DFT results

r2SCAN+DMFT at 600 K with a fixed double counting, paramagnetic, with an assumed rate for phonons run on WMn3B4 [Pm] finished: DMFT-calculated specific electrical resistance at 600 K = 105 uOhm cm, paramagnetic-state thermoelectric power at 600 K from dynamical mean-field theory = 6 μV/K
rev-vdW-DF2 run on hexagonal LaHg2 [P6/mmm] finished: volume per atom = 26.0 A^3/atom [experiment: volume = 25.83 Å³/atom (diffraction)]
a calculation of effective masses (r2SCAN on HSE06's structure, without spin-orbit coupling) run on monoclinic Al(NO3)3·6H2O [C2/c] (remark: or more) finished: average hole effective mass = 50.00 m0, smallest principal effective mass of holes = 50.00 m0, hole effective mass in the heaviest direction = 50 m0
DD-r2SCANH with spin-orbit coupling run on Mg2HgS3 [Fdd2] finished: calculated bandgap energy = 3.40 eV
a learned potential, harmonic, on a structure that the potential relaxed and DFT didn't run on C49 titanium disilicide finished: MLIP-predicted lowest ω_opt(Γ) (< 0 if imaginary) = 194 1/cm, maximum phonon frequency at Γ from a machine-learned interatomic potential (no NAC) = 468 1/cm, MLIP-predicted frequency of the softest cell-doubling mode (negative for an unstable mode) = 118 1/cm, most negative phonon frequency (MLIP, 0 if no imaginary modes) = 0 1/cm, highest phonon frequency from a machine-learned interatomic potential = 468 1/cm, first moment of the normalised phonon DOS from a machine-learned potential = 292 1/cm
DFT-r2SCAN run on monoclinic Sr2InF7 [P21/c] finished: calculated bandgap energy = 6.03 eV
an independent-particle absorption spectrum (r2SCAN+U+rVV10) run on Cs2NaMoBr6 [Fm-3m] finished: photovoltaic efficiency limit for an absorber thickness of 30 nm = 0.1 %
strained cells' levels (r2SCAN, without spin-orbit coupling) run on tetragonal SrAgTeF [P4/nmm] finished: deformation potential E_def of the valence band = 2.4 eV
DFT-HSE06 run on monoclinic In3AsP2 [Cc] finished: assured hole density-of-states effective mass (HSE06) = 0.66 m0
r2SCAN+rVV10 run on monoclinic barium tellurite [P21/m] finished: K_0 = 53 GPa
G₀W₀@r2SCAN run on orthorhombic In2Te2S [Imm2] finished: onset energy of fast electron-initiated impact ionization (G0W0) = 5.54 eV, calculated G₀W₀ bandgap E_g entering the impact ionisation rates = 2.05 eV, onset energy of fast impact ionization for holes (G0W0) = 3.9 eV, G0W0 electron lifetime at 15 eV above the CBM = 0.52 fs
Boltzmann equation in r2SCAN run on monoclinic SrLaTa2O3N3 [Cm], temperature: 300 finished: average κ_L at 300 K (BTE, r2SCAN) = 4.56 W m-1 K-1, κ_lat along the lowest-conductivity axis (T = 300 K, r²SCAN) = 3.66 W m-1 K-1, r2SCAN Boltzmann-transport lattice thermal conductivity anisotropy (highest/lowest direction) at 300 K = 1.38, mean relative phonon linewidth at 300 K (BTE, r2SCAN) = 2.76 %, fraction of the phonon thermal conductivity carried by interband tunneling at 300 K (r2SCAN BTE) = 11.09 %
phonons alone in r2SCAN, at 300 K run on LaPd2 [Cmcm] finished: electronic mean free path ℓ at T = 300 K from r²SCAN, with any spin–orbit coupling correction included = 8.6 nm, intrinsic (phonon-limited) resistivity ρ_e-ph at T = 300 K (r²SCAN plus SOC correction, if any) = 26.94 uOhm cm
DFT-r2SCAN run on PbMn2O6 [P-31m] finished: E_form = -1.69 eV atom⁻¹
DFT-r2SCAN run on tetragonal hafnium germanate [I41/amd] finished: total magnetic moment per atom = 0.00 Bohr magnetons per atom
DFT-r2SCAN run on (0001) rhombohedral CaLu2Co9 surface [R-3m] finished: specific surface energy = 1.88 J/m^2
DFT-r2SCAN run on trigonal ScHf2N3 [P-3m1] finished: modulus of rigidity (G) = 183 GPa, tensile modulus = 444 GPa
G₀W₀@r2SCAN (with r2SCAN's spin-orbit coupling added) run on tetragonal AgMg2InTe4 [I-42m] finished: calculated direct QP gap (G₀W₀+SOC) = 2.20 eV, calculated E_g,dir − E_g (G0W0+SOC) = 0.00 eV
DD-RSH-CAM with spin-orbit coupling run on trigonal Sr3Ga3Ge2TaO14 [P321] finished: calculated bandgap energy = 7.15 eV
AMSET, without screening, in r2SCAN with spin-orbit coupling run on changchengite (BiIrS), temperature: 600, carriers: electrons, doping: 19 finished: n-type carrier mobility at 600 K computed with AMSET = 45 cm² V⁻¹ s⁻¹, AMSET thermopower at n = 10¹⁹ cm⁻³ and T = 600 K = -475 μV/K, maximum n-type power factor at 600 K (AMSET) = 75.6 μW/(cm K²)
r2SCAN+rVV10 run on (102) orthorhombic MgSnAsP surface [I212121] finished: ionization potential = 5.37 eV
DFT-r2SCAN run on (201) tetragonal SrIr2GaSi surface [P4/nmm] finished: vacuum work function = 3.30 eV
PBE0 run on orthorhombic perovskite strontium zirconate [Pnma] finished: electronic dielectric constant = 4.00, frequency of the softest optical mode at the Brillouin-zone center = 94 1/cm, ω_max(Γ) with LO–TO splitting = 800 1/cm, mean polar phonon frequency = 161 1/cm
r2SCAN+rVV10 run on monoclinic ordered Sn0.5Ge0.5Te [Pm] finished: lattice thermal conductivity along the most conductive direction at 300 K (BTE, r2SCAN) = 2.93 W m-1 K-1